Task: estimate the DFT (LDA) result for L12 ScIr<sub>3</sub> in Pm-3m, #221 (at 2 gigapascals).
Answer: B<sub>0</sub> 298 GPa

Task: estimate the r²SCAN+D3(BJ) result for NbS<sub>2</sub> (niobium(IV) sulfide) in P-6m2, #187.
Answer: density 4.511 g cm⁻³, average nearest-neighbor distance 2.470 Å, cell parameter a 3.331 Å, lattice parameter c 24.06 Å and average distance from the S site to its 3 nearest neighbors 2.470 Å
As measured, NbS2 (P-6m2) has a = 3.31 Å (film, 1 layer). As measured, NbS2 (rhombohedral, R3m) has a density of 4.4 g/cm³ (298 K).

Task: estimate the DFT-HSE06 result for NaB<sub>6</sub>C in Amm2, #38.
Answer: cell parameter a 4.735 Å, cell parameter along the b axis 9.476 Å, lattice parameter c 5.687 Å, density 2.600 g cm⁻³, average nearest-neighbor distance 1.749 Å and minimum distance from B to its nearest neighbors 1.589 Å

Q: What does DFT-HSE06 give for ZrPo in P6<sub>3</sub>/mmc, #194 (+1.5% uniaxial deformation along [1-100], cell otherwise fixed) (remark: doubtful)?
A: The mean Fermi velocity ⟨v<sub>F</sub>⟩ is 4.108 10⁵ m/s.

Task: estimate the DFT (LDA) result for CrN (chromium(III) nitride) in I4/mmm, #139.
Answer: N(E) within ~0.4 eV of E<sub>F</sub> 0.878 states/eV per atom and largest atomic spin magnetic moment 1.767 μ_B
Experiment gives CrN (phase not stated) an ordered moment of 2.36 μB (for Cr, 4.2 K, low-temperature distorted phase, neutron diffraction).

Task: estimate the DFT-r2SCAN result for the hafnium gold nitride Hf3AuN in No. 221 ((110) plane strained biaxially by +1%).
Answer: atomic volume 17.1 Å³/atom

Task: estimate the GAM result for YLuCu2Si2 in P-6m2 (remark: doubtful: it includes the strain energy of another functional's geometry).
Answer: ΔE<sub>f</sub> -0.43 eV/atom

Q: What does DFT (LDA) give for S (elemental sulfur) in C2/m, #12 (at 6 gigapascals)?
A: The atomic volume is 17.5 Å³/atom.
In experiments on S (Fddd) at ambient pressure, the volume is 25.76 Å³/atom (298 K, diffraction).

Q: What does SevenNet-l3i5 (machine-learned potential) give for NiAu<sub>2</sub>CuSn<sub>4</sub> in C2/m, #12?
A: The atomic volume is 20.9 Å³/atom.

Task: estimate the DFT-PBEsol result for face-centered cubic nickel (under biaxial strain of +0.5% in the (110) plane).
Answer: N(E) within ~0.2 eV of E<sub>F</sub> 1.695 states/eV per atom, mean Fermi velocity ⟨v<sub>F</sub>⟩ 2.784 10⁵ m/s, spin polarization near E<sub>F</sub> -80.10 %, largest atomic spin magnetic moment 0.609 μ_B, MAE per atom (> 0 for easy axis) 0.009 meV atom⁻¹ and magnetocrystalline anisotropy energy density (positive for an easy axis) 0.144 MJ/m³
In experiments on unstrained Ni (fcc, Fm-3m), the ordered moment is 0.6 μB (for Ni, 0 K, neutron diffraction) and the magnetic anisotropy constant is -0.005 MJ/m³.

Q: What does SevenNet-0+D3(BJ) (machine-learned potential) give for C<sub>26</sub>H<sub>10</sub>N<sub>4</sub>Se<sub>4</sub> in P-1, #2?
A: The ΔE<sub>f</sub> is 0.16 eV/atom.

Q: What does DFT-r2SCAN give for Sc<sub>9</sub>In<sub>2</sub>GaN<sub>3</sub> in P-3m1, #164 (at the lattice parameters of Ti<sub>9</sub>In<sub>2</sub>GaN<sub>3</sub>)?
A: The R(589 nm) is 45.33 %, the refractive index at 589 nm is 4.301, the optical constant k at λ = 589 nm is 1.835, the refractive index at 193 nm is 2.058 and the optical constant k at λ = 193 nm is 1.519.

Task: estimate the r²SCAN+D3(BJ) result for TiBrI<sub>2</sub> in Ama2, #40 (+3% uniaxial deformation along [010], cell otherwise fixed).
Answer: net magnetization 0.25 Bohr magnetons per atom

Task: estimate the DFT-r2SCAN result for delafossite CuGaO2 in R-3m (+1.5% uniaxial strain along [11-20]).
Answer: average electron effective mass 0.48 m₀

Q: What does DFT-r2SCAN give for a 2D form of OsReO<sub>6</sub>?
A: The N(E) within ~0.2 eV of E<sub>F</sub> is 0.273 states/eV per atom, the spin polarization near E<sub>F</sub> is 26.31 % and the largest atomic spin magnetic moment is 0.677 μ_B.

Q: What does PET-OMat-S (machine-learned potential) give for Ti<sub>4</sub>FeRh in P4/mmm, #123 (remark: without LO-TO splitting)?
A: The highest phonon wavenumber at q = 0 (without LO–TO splitting) is 348 cm^-1.